{"compound": "K2LiO6Os2", "space_group": "R-3", "method": "DFT (PBE)", "average volume per atom [Å³ per atom]": 14.2}
{"compound": "BaTiO3", "space_group": "Amm2", "observed": "volume = 12.87 Å³/atom (diffraction)", "method": "PBE+SOC", "average volume per atom [Å³ per atom]": 13.3}
{"compound": "O6PbSrZr2", "space_group": "Pmm2", "method": "MACE-MPA-0 (machine-learned potential)", "average volume per atom [Å³ per atom]": 15.1}
{"compound": "HfN4NbZr2", "space_group": "Cmmm", "method": "PET-MAD-S 1.6 (machine-learned potential)", "average volume per atom [Å³ per atom]": 11.7}
{"compound": "PtNi3GeSi", "space_group": "P3m1", "method": "DFT (r2SCAN)", "average volume per atom [Å³ per atom]": 12.0}
{"compound": "BCHf2", "space_group": "R-3m", "method": "DFT (PBE)", "average volume per atom [Å³ per atom]": 13.3}
{"compound": "B8CrMo", "space_group": "C2/m", "system": "at 3 GPa", "method": "PET-OMat-S (machine-learned potential)", "average volume per atom [Å³ per atom]": 7.9}
{"compound": "TiWAl2", "space_group": "I4/mmm", "method": "PET-OMat-S (machine-learned potential)", "average volume per atom [Å³ per atom]": 15.6}
{"compound": "La2ScTiO6", "space_group": "P4/mmm", "system": "at 1.5 GPa", "method": "DFT (PBE)", "average volume per atom [Å³ per atom]": 12.9}
{"compound": "ZrSSe", "space_group": "P-3m1", "method": "DFT (LDA)", "average volume per atom [Å³ per atom]": 22.1}
{"compound": "YCuOS", "space_group": "Pmm2", "system": "at 20 GPa", "method": "DFT (PBE)", "average volume per atom [Å³ per atom]": 14.8}
{"compound": "Ag3AsCa3PSb", "space_group": "P-6", "method": "SevenNet-0 (machine-learned potential)", "average volume per atom [Å³ per atom]": 22.4}